Crystal	Space group	Case	experimental value	Functional	Result
Hg3As2	Pn-3m	-	-	PBE	unit-cell edge length a 6.580 angstrom; density ρ 8.762 g/cm3; average distance from each atom to its closest neighbor 2.849 angstrom
Mo4SSe3Te4	Pm	-0.8% uniaxial strain along [010]	-	r2SCAN+rVV10	unit-cell edge length a 5.913 angstrom; lattice parameter b 3.381 angstrom; c lattice constant 13.63 angstrom; density ρ 7.088 g/cm3; average distance from each atom to its closest neighbor 2.568 angstrom; minimum first-shell coordination distance d_min of Se 2.539 angstrom
Sc2Ge2Te5	P-3m1, no. 164	+1.6% (0001) biaxial strain	-	rev-vdW-DF2	unit-cell edge length a 4.236 angstrom; c lattice constant 16.87 angstrom; density ρ 5.532 g/cm3; average distance from each atom to its closest neighbor 2.932 angstrom; minimum first-shell coordination distance d_min of Sc 2.855 angstrom; distance from Sc to its farthest first-shell neighbor 3.083 angstrom
Co3Nd2B2C4	Cmmm, no. 65	-	-	PBE	unit-cell edge length a 7.683 angstrom; lattice parameter b 8.118 angstrom; c lattice constant 3.629 angstrom
SnGaCuAg5	Pmm2, no. 25	ε_[100] = +0.75%, uniaxial	-	PBE	unit-cell edge length a 4.713 angstrom; lattice parameter b 5.936 angstrom; c lattice constant 5.078 angstrom; density ρ 9.251 g/cm3; average distance from each atom to its closest neighbor 2.846 angstrom; minimum first-shell coordination distance d_min of Ga 2.828 angstrom
Sn3GeSi2N8	Pm, no. 6	+0.8% (010) biaxial strain	-	PBE	unit-cell edge length a 8.432 angstrom; lattice parameter b 3.193 angstrom; c lattice constant 8.498 angstrom; density ρ 4.980 g/cm3; average distance from each atom to its closest neighbor 1.852 angstrom; minimum first-shell coordination distance d_min of Si 1.736 angstrom
BaInCrF7	C2/c	-	-	PBE+U	unit-cell edge length a 9.840 angstrom; lattice parameter b 9.889 angstrom; c lattice constant 7.891 angstrom; conventional-cell β 126.0 °
ordered Hf0.5Ti0.5N	Pmmn, no. 59	P = 1.5 GPa	-	PBE	unit-cell edge length a 3.056 angstrom; lattice parameter b 5.293 angstrom; c lattice constant 5.257 angstrom; density ρ 9.934 g/cm3; average distance from each atom to its closest neighbor 2.180 angstrom; minimum first-shell coordination distance d_min of Hf 2.223 angstrom
Zn2SnCuO4	C2/m, no. 12	-0.75% (001) biaxial strain	-	PBE	unit-cell edge length a 11.66 angstrom; lattice parameter b 3.275 angstrom; c lattice constant 6.305 angstrom; density ρ 5.938 g/cm3; average distance from each atom to its closest neighbor 1.956 angstrom; minimum first-shell coordination distance d_min of Sn 2.124 angstrom
stephanite (Ag5SbS4)	-	+1% (010) biaxial strain	Ag5SbS4 (Cmc21): a = 7.873, b = 12.467, c = 8.583 Å (diffraction, on the paper's own axes); unstrained Ag5SbS4 (stephanite, Cmc21): density = 6.2 g/cm³	PBEsol	unit-cell edge length a 7.766 angstrom; lattice parameter b 11.99 angstrom; c lattice constant 8.646 angstrom; density ρ 6.513 g/cm3; average distance from each atom to its closest neighbor 2.476 angstrom; minimum first-shell coordination distance d_min of S 2.454 angstrom
epsilon-indium monoselenide	P-6m2, no. 187	-	a = 4.005, c = 16.64 Å (X-ray diffraction); InSe (phase not stated): density = 5.55 g/cm³	PBE+D3(BJ)	unit-cell edge length a 4.038 angstrom; c lattice constant 16.61 angstrom; density ρ 5.487 g/cm3; average distance from each atom to its closest neighbor 2.662 angstrom; min. NN distance for In 2.662 angstrom
Ni2BaAs2	C2/m, no. 12	-1% (001) biaxial strain	-	PBE	unit-cell edge length a 12.33 angstrom; lattice parameter b 4.128 angstrom; c lattice constant 4.210 angstrom; density ρ 6.634 g/cm3; average distance from each atom to its closest neighbor 2.568 angstrom; minimum first-shell coordination distance d_min of Ba 3.422 angstrom
Ce2ZrO6	P-3m1	-0.8% biaxial strain in the (0001) plane	-	PBE	unit-cell edge length a 3.770 angstrom; c lattice constant 9.279 angstrom; density ρ 6.796 g/cm3; average distance from each atom to its closest neighbor 2.262 angstrom; minimum first-shell coordination distance d_min of O 2.171 angstrom; distance from O to its farthest first-shell neighbor 2.734 angstrom
SnSSe	P3m1, no. 156	+2.4% (0001) biaxial strain	-	r2SCAN+D3(BJ)	unit-cell edge length a 3.833 angstrom; c lattice constant 29.77 angstrom; density ρ 5.037 g/cm3; average distance from each atom to its closest neighbor 2.658 angstrom; minimum first-shell coordination distance d_min of Sn 2.619 angstrom; distance from Sn to its farthest first-shell neighbor 2.714 angstrom
PbZnSSe	P3m1	-1.5% uniaxial strain along [0001]	-	rev-vdW-DF2	unit-cell edge length a 3.931 angstrom; c lattice constant 7.211 angstrom; density ρ 6.602 g/cm3; average distance from each atom to its closest neighbor 2.623 angstrom; minimum first-shell coordination distance d_min of Se 2.854 angstrom; distance from Se to its farthest first-shell neighbor 3.093 angstrom
Os2FeO6	P21/c	-	-	PBE+U	unit-cell edge length a 7.494 angstrom; lattice parameter b 4.750 angstrom; c lattice constant 5.588 angstrom; conventional-cell β 97.30 °
ordered InAs0.5Sb0.5	P-4m2, no. 115	+1% (001) biaxial strain	-	PBEsol	unit-cell edge length a 4.510 angstrom; c lattice constant 6.220 angstrom; density ρ 5.595 g/cm3; average distance from each atom to its closest neighbor 2.711 angstrom; minimum first-shell coordination distance d_min of Sb 2.800 angstrom; distance from Sb to its farthest first-shell neighbor 2.800 angstrom
MnZn2P2O9	I4cm, no. 108	-	-	PBE+U	unit-cell edge length a 9.103 angstrom; c lattice constant 9.146 angstrom
Pb2FeNbO6	Fm-3m	at 5 GPa	PbNb0.5Fe0.5O3 (alloy, rhombohedral perovskite, R3m) at ambient pressure: density = 8.47 g/cm³ (ceramic, 298 K, X-ray density, X-ray diffraction)	PBEsol	unit-cell edge length a 7.869 angstrom; density ρ 8.984 g/cm3; average distance from each atom to its closest neighbor 2.128 angstrom; mean bond length between the Nb site and its 6 nearest neighbours 1.963 angstrom
SnInLa4Ge4	P4/m, no. 83	-	-	PBE	unit-cell edge length a 7.740 angstrom; c lattice constant 4.459 angstrom; density ρ 6.711 g/cm3; average distance from each atom to its closest neighbor 2.903 angstrom
Ni3Mn4TlO12	Im-3, no. 204	-	-	PBE+U	unit-cell edge length a 7.415 angstrom
La2GaAlO6	R-3	-	-	PBE	unit-cell edge length a 5.508 angstrom; c lattice constant 13.33 angstrom; density ρ 6.690 g/cm3; average distance from each atom to its closest neighbor 2.038 angstrom
Cd3SeTe2	P-3m1	at 1.5 GPa	-	PBEsol	unit-cell edge length a 4.105 angstrom; c lattice constant 10.23 angstrom; density ρ 7.468 g/cm3; average distance from each atom to its closest neighbor 2.894 angstrom; minimum first-shell coordination distance d_min of Te 2.957 angstrom; distance from Te to its farthest first-shell neighbor 2.975 angstrom
ordered Mg0.5Zn0.5O	Pmn21, no. 31	ε_[010] = -3%, uniaxial	-	PBE	unit-cell edge length a 3.344 angstrom; lattice parameter b 5.503 angstrom; c lattice constant 5.283 angstrom; density ρ 4.157 g/cm3; average distance from each atom to its closest neighbor 1.982 angstrom; minimum first-shell coordination distance d_min of O 1.977 angstrom
ZrHfGe2O8	Pmmm, no. 47	+1% (001) biaxial strain	-	PBE	unit-cell edge length a 3.123 angstrom; lattice parameter b 6.734 angstrom; c lattice constant 6.693 angstrom; density ρ 6.406 g/cm3; average distance from each atom to its closest neighbor 2.002 angstrom; minimum first-shell coordination distance d_min of Hf 2.037 angstrom
AlB4N3As2	Cm, no. 8	P = 4 GPa	-	r2SCAN+D3(BJ)	unit-cell edge length a 7.944 angstrom; lattice parameter b 6.393 angstrom; c lattice constant 4.994 angstrom; density ρ 3.610 g/cm3; average distance from each atom to its closest neighbor 1.581 angstrom; minimum first-shell coordination distance d_min of B 1.409 angstrom
Sn2ZnGeO4	Cm, no. 8	-	-	PBE	unit-cell edge length a 5.494 angstrom; lattice parameter b 5.462 angstrom; c lattice constant 9.430 angstrom; density ρ 5.334 g/cm3; average distance from each atom to its closest neighbor 2.058 angstrom; conventional-cell β 104.8 °
GaHfN2F	P-6m2	-	-	PBE	unit-cell edge length a 3.426 angstrom; c lattice constant 6.117 angstrom; density ρ 7.883 g/cm3; average distance from each atom to its closest neighbor 1.987 angstrom
L12 trinickel silicide	-	-	a = 3.507 Å (Cu3Au type), density = 7.91 g/cm³ (X-ray)	PBEsol	unit-cell edge length a 3.461 angstrom; density ρ 8.175 g/cm3; average distance from each atom to its closest neighbor 2.448 angstrom
NiPtCo	P3m1, no. 156	ε_[11-20] = +0.75%, uniaxial	-	PBEsol	unit-cell edge length a 2.617 angstrom; c lattice constant 6.200 angstrom; density ρ 14.05 g/cm3; average distance from each atom to its closest neighbor 2.481 angstrom; minimum first-shell coordination distance d_min of Ni 2.412 angstrom; distance from Ni to its farthest first-shell neighbor 2.648 angstrom
Na4RuPtSb4	C2/m	+2.25% uniaxial strain along [010]	-	r²SCAN	unit-cell edge length a 13.99 angstrom; lattice parameter b 6.391 angstrom; c lattice constant 5.722 angstrom; density ρ 5.689 g/cm3; average distance from each atom to its closest neighbor 2.835 angstrom; minimum first-shell coordination distance d_min of Ru 2.640 angstrom
SiO2	P6222	+2% biaxial strain in the (0001) plane	unstrained SiO2 (high-quartz, P6222): a = 5.038, c = 5.46 Å; unstrained SiO2 (β-quartz, P6222): density = 2533 kg/m³ (high-temperature phase)	PBEsol	unit-cell edge length a 5.185 angstrom; c lattice constant 5.427 angstrom; density ρ 2.369 g/cm3; average distance from each atom to its closest neighbor 1.622 angstrom; minimum first-shell coordination distance d_min of Si 1.622 angstrom; distance from Si to its farthest first-shell neighbor 1.622 angstrom